Computed values

Q: What does DFT (PBEsol) give for NaTlSb₂Se₄ in C2/m (-1% uniaxial strain along [001])?
A: The length of lattice vector a is 14.53 Å, the cell length b is 4.137 Å, the unit-cell edge length c is 7.136 Å, the crystal density is 6.174 g/cm3, the mean distance to the closest neighbouring atom is 2.865 Å and the minimum first-shell distance around Na is 3.020 Å.

When unstrained Ru2B3 (P63/mmc) is measured, a = 2.905, c = 12.812 Å (diffraction). When unstrained Ru2B3 (hexagonal, P63/mmc) is measured, the density is 8.32 g/cm³ (theoretical density from lattice).
Task: estimate the DFT (PBEsol) result for Ru2B3 in P63/mmc (-1% biaxial strain in the (0001) plane).
Answer: length of lattice vector a 2.863 Å, unit-cell edge length c 12.80 Å, crystal density 8.575 g/cm3, mean distance to the closest neighbouring atom 2.032 Å, minimum first-shell distance around B 1.827 Å and maximum first-shell B–neighbour separation r_max 2.171 Å

Task: estimate the DFT (PBE) result for ordered Sn₀.₁₂₅Ge₀.₆₂₅Si₀.₂₅ in R3m (+1.5% biaxial strain in the (0001) plane).
Answer: length of lattice vector a 4.154 Å, unit-cell edge length c 40.03 Å, crystal density 4.479 g/cm3, mean distance to the closest neighbouring atom 2.494 Å, minimum first-shell distance around Sn 2.604 Å and maximum first-shell Sn–neighbour separation r_max 2.624 Å

Experimentally, Cr2F5 (C2/c) has a = 7.773, b = 7.54, c = 7.44 Å (single crystal, 295 K, single-crystal diffraction, on the paper's own axes).
Task: estimate the DFT (PBE) result for chromium fluoride (Cr₂F₅) in C2/c (-2.25% uniaxial strain along [010]).
Answer: length of lattice vector a 8.082 Å, cell length b 7.348 Å, unit-cell edge length c 7.228 Å, crystal density 3.613 g/cm3, mean distance to the closest neighbouring atom 1.933 Å and minimum first-shell distance around Cr 1.908 Å

Task: estimate the DFT (r2SCAN) result for hafnium titanium tungsten nitride (HfTi₂W₃N₆) in P3m1 (-1% biaxial strain in the (0001) plane).
Answer: length of lattice vector a 2.861 Å, unit-cell edge length c 17.06 Å, crystal density 12.49 g/cm3, mean distance to the closest neighbouring atom 2.165 Å, minimum first-shell distance around W 2.180 Å and maximum first-shell W–neighbour separation r_max 2.204 Å

Q: What does PBE+U give for copper chromium lead oxide (CuCrPbO₄) in C2/m?
A: The length of lattice vector a is 11.08 Å, the cell length b is 6.142 Å, the unit-cell edge length c is 7.068 Å and the β angle of the conventional unit cell is 125.1 deg.

Task: estimate the DFT (r2SCAN) result for titanium niobium nitride (TiNbN₂) in P2/m.
Answer: length of lattice vector a 5.356 Å, cell length b 3.042 Å, unit-cell edge length c 7.464 Å, crystal density 6.914 g/cm3, mean distance to the closest neighbouring atom 2.138 Å and β angle of the conventional unit cell 90.77 deg

When InMnO3 (P63cm) is measured, a = 5.891, c = 11.482 Å (hexagonal manganite, single crystal, 296 K, single-crystal X-ray diffraction).
Task: estimate the PBE+U result for h-InMnO₃ in P6₃cm.
Answer: length of lattice vector a 6.007 Å and unit-cell edge length c 11.62 Å

Q: What does DFT (PBEsol) give for intermetallic MnFe₂ in C2/m (-1.2% uniaxial strain along [001])?
A: The length of lattice vector a is 7.733 Å, the cell length b is 3.478 Å, the unit-cell edge length c is 2.432 Å, the crystal density is 8.851 g/cm3, the mean distance to the closest neighbouring atom is 2.421 Å and the minimum first-shell distance around Mn is 2.432 Å.

Q: What does DFT (PBE) give for nickel germanide (Ni₂Ge) in Pnma (-1% biaxial strain in the (100) plane)?
A: The length of lattice vector a is 5.230 Å, the cell length b is 3.793 Å, the unit-cell edge length c is 7.205 Å, the crystal density is 8.829 g/cm3, the mean distance to the closest neighbouring atom is 2.379 Å and the minimum first-shell distance around Ge is 2.357 Å.

Task: estimate the DFT (PBEsol) result for ordered Cd₀.₆Hg₀.₄Te in I4̄m2.
Answer: length of lattice vector a 4.613 Å, unit-cell edge length c 32.34 Å, crystal density 6.645 g/cm3 and mean distance to the closest neighbouring atom 2.815 Å

Q: What does DFT (PBE) give for magnesium cadmium zinc sulfide (MgCdZn₂S₄) in Pm (+3% biaxial strain in the (001) plane)?
A: The length of lattice vector a is 5.781 Å, the cell length b is 4.087 Å, the unit-cell edge length c is 7.815 Å, the crystal density is 3.559 g/cm3, the mean distance to the closest neighbouring atom is 2.411 Å and the minimum first-shell distance around Cd is 2.571 Å.